[HSE] SrTeO3 [#11]: net magnetization = 0.0 μB per atom
[GGA-PBEsol] L12 TiAl3 [#221]: bulk modulus B_0 = 112 GPa; vs expt.: TiAl3 (I4/mmm): bulk modulus = 97 GPa (ultrasonic pulse echo)